TaV2 Laves phase (Fd-3m); GGA-PBEsol; C33 274 GPa; C44 31.5 GPa; C66 31.5 GPa
Mn3 O8 Ta2 (I41/a); r²SCAN; lattice parameter a 11.238 angstrom; vs experiment: a = 11.273 Å (tetragonal anion-deficient fluorite-related, 300 K, powder neutron diffraction)
zinc-blende ZnSe (F-43m); revPBE; highest zone-center phonon frequency with LO-TO splitting 230 cm⁻¹; long-wavelength LO phonon frequency ωLO 230 cm⁻¹; vs experiment: zone-centre LO phonon = 251 cm⁻¹ (zincblende)
A15 Nb3Al (Pm-3n); vdW-DF2; cell volume per atom 18.5 A^3/atom
alpha-sodium molybdate; LDA; enthalpy of formation -2.29 eV/atom; vs experiment: formation enthalpy = -364 kcal/mol (298 K)
Ce1 In5 Rh1 (P4/mmm); r2SCAN+rVV10; cell volume per atom 23.2 A^3/atom
Cs1 Er1 Se3 Zn1 (Cmcm); revPBE (remark: 4f levels left out); theoretical smallest valence-to-conduction band separation at the same k-point 2.24 eV; vs experiment: optical gap = 2.56 eV (for the face normal to the 10.9 Å axis, at an unstated temperature, by optical absorption, on a single crystal)
strontium tetraborate (Pmn21); revPBE+D3; cell volume per atom 8.5 A^3/atom; vs experiment: volume = 8.42 Å³/atom (diffraction)
Al3 Pd2 Sm1 (P6/mmm); HSE; Debye temperature 388 K
Cs2HgCl4 (Pnma); GGA-PBE; theoretical band gap 3.02 eV
rock-salt zirconium nitride (Fm-3m); LDA; cell volume per atom 11.6 A^3/atom; vs experiment: volume = 11.99 Å³/atom (diffraction)
As1 K3 S11 Ta2 (Cc), r²SCAN-relaxed geometry; B3LYP (remark: it relaxed far from the starting structure); theoretical band gap 3.19 eV; vs experiment: optical gap = 2.21 eV (powder, electronic absorption spectroscopy)
Ag8 Ge1 S6 (Pna21); LDA (remark: it relaxed far from the starting structure); enthalpy of formation -0.13 eV/atom; vs experiment: formation enthalpy = -287.9 kJ/mol (powder, 298 K, EMF with Ag4RbI5 solid electrolyte)
bcc iron; BLYP; lattice parameter a 2.873 angstrom; vs experiment: a = 2.866 Å (bcc, 293 K, high-purity iron)
rhombohedral lanthanum aluminate (R-3c); vdW-DF-cx; theoretical smallest valence-to-conduction band separation at the same k-point 3.99 eV; vs experiment: band gap = 5.6 eV (single crystal, optical measurement)
full-Heusler Pd2HfGa; r2SCAN+rVV10; enthalpy of formation -0.75 eV/atom
lithium tungstate-I; r2SCAN+rVV10; binding energy per atom relative to free atoms 5.71 eV/atom
hausmannite (manganese(II,III) oxide); r2SCAN+D3 (remark: D3 may have made this false); bulk modulus 147 GPa; vs experiment: bulk modulus = 137 GPa (hausmannite, powder, isothermal, K' assumed 4, diamond anvil cell XRD)
CrB-type PrNi; PBE0; enthalpy of formation -0.28 eV/atom; vs experiment: formation enthalpy = -56.19 kJ/mol (powder, high-temperature direct synthesis calorimetry)
B8 Cd12 Ge17 O58 (P-4); HSEsol; theoretical smallest valence-to-conduction band separation at the same k-point 4.11 eV
inverse spinel magnesium indium sulfide (Imma); LAK; lattice parameter a 7.714 angstrom; lattice parameter b 7.629 angstrom; lattice constant c 10.811 angstrom
demicheleite-(Br) (bismuth sulfobromide); r²SCAN; lattice parameter a 8.372 angstrom; lattice parameter b 4.080 angstrom; lattice constant c 10.128 angstrom; vs experiment: a = 8.02, b = 4.01, c = 9.7 Å (diffraction, on the paper's own axes)
K3 Na1 Se8 Sn3 (P4/nbm); r2SCAN+D4; lattice parameter a 8.153 angstrom; lattice constant c 13.742 angstrom
boron subphosphide (R-3m), r²SCAN-relaxed geometry; HSE; theoretical smallest valence-to-conduction band separation at the same k-point 3.48 eV